{"formula": "ordered NiGe0.5Si0.5", "sg": "P2_1", "case": "+1.2% equibiaxial strain in (001)", "xc": "MACE-MPA-0 (machine-learned potential)", "volume [Å3/atom]": 12.2}
{"formula": "metallic rhodium", "experiment": "volume 13.75 Å³/atom (diffraction)", "xc": "DFT-PBEsol", "volume [Å3/atom]": 13.5}
{"formula": "Cu2TlSe2O10", "sg": "C2/m", "case": "-3% equibiaxial strain in (001)", "xc": "DFT-PBEsol", "volume [Å3/atom]": 14.5}
{"formula": "AuAg2Bi2", "sg": "Cmce", "case": "1 GPa", "xc": "DFT-PBEsol", "volume [Å3/atom]": 22.3}
{"formula": "LiAlTi2O6", "sg": "Pmm2", "case": "6 GPa", "xc": "PET-OMAD-S (machine-learned potential)", "volume [Å3/atom]": 10.3}
{"formula": "In3Al3N4As2", "sg": "P3m1", "case": "+1.5% biaxial strain in the (0001) plane", "xc": "DFT-PBEsol", "volume [Å3/atom]": 17.0}
{"formula": "ordered SnTe0.5S0.5", "sg": "P4/mmm", "xc": "SevenNet-l3i5 (machine-learned potential)", "volume [Å3/atom]": 28.8}
{"formula": "Pb2SnTiO6", "sg": "I4/m", "case": "-2% equibiaxial strain in (100)", "xc": "DFT-PBE", "volume [Å3/atom]": 12.9}
{"formula": "SrCdZnAs2", "sg": "P3m1", "case": "+1% equibiaxial strain in (0001)", "xc": "r²SCAN+D4", "volume [Å3/atom]": 24.3}
{"formula": "ordered Hf0.75Ti0.25O2", "sg": "I-42m", "xc": "DFT-PBE", "volume [Å3/atom]": 11.1}
{"formula": "ScInAlN3", "sg": "P3m1", "xc": "LAK", "volume [Å3/atom]": 11.0}
{"formula": "InBN2", "sg": "P-4m2", "xc": "PET-OMAD-S (machine-learned potential)", "volume [Å3/atom]": 9.9}
{"formula": "TiMo", "sg": "Pm-3m", "xc": "optB88-vdW", "volume [Å3/atom]": 15.7}
{"formula": "Hg4BeTe5", "sg": "Imm2", "xc": "MACE-MPA-0+D3(BJ) (machine-learned potential)", "volume [Å3/atom]": 32.2}
{"formula": "TaAl2", "sg": "Fm-3m", "xc": "DFT-PBEsol", "volume [Å3/atom]": 19.9}
{"formula": "LiVF4", "sg": "I4_1md", "case": "+1.2% equibiaxial strain in (100)", "xc": "SevenNet-l3i5 (machine-learned potential)", "volume [Å3/atom]": 11.7}
{"formula": "AgAu3Se2", "sg": "R-3m", "xc": "DFT (r2SCAN)", "volume [Å3/atom]": 20.5}
{"formula": "8H-carborundum", "case": "-0.5% axial strain in the [1-100] direction", "experiment": "unstrained SiC (8-layer polytype, P63mc): volume 10.34 Å³/atom (diffraction)", "xc": "DFT-PBE", "volume [Å3/atom]": 10.5}
{"formula": "V2InC", "sg": "P6_3/mmc", "xc": "LAK", "volume [Å3/atom]": 13.7}
{"formula": "Cs4PbSnSe6", "sg": "Cm", "case": "+2% equibiaxial strain in (001)", "xc": "DFT-PBE", "volume [Å3/atom]": 44.7}
{"formula": "Hf2CSi", "sg": "Pmmn", "case": "3 GPa", "xc": "DFT-PBE", "volume [Å3/atom]": 15.5}
{"formula": "Mg4CdO5", "sg": "Immm", "xc": "DFT-PBEsol", "volume [Å3/atom]": 10.2}
{"formula": "Cd2WMoO8", "sg": "P2", "case": "-2.4% uniaxial strain along [001]", "xc": "DFT-PBEsol", "volume [Å3/atom]": 12.3}
{"formula": "Ga2AlBN4", "sg": "Pm", "case": "-3% equibiaxial strain in (001)", "xc": "rSCAN", "volume [Å3/atom]": 9.4}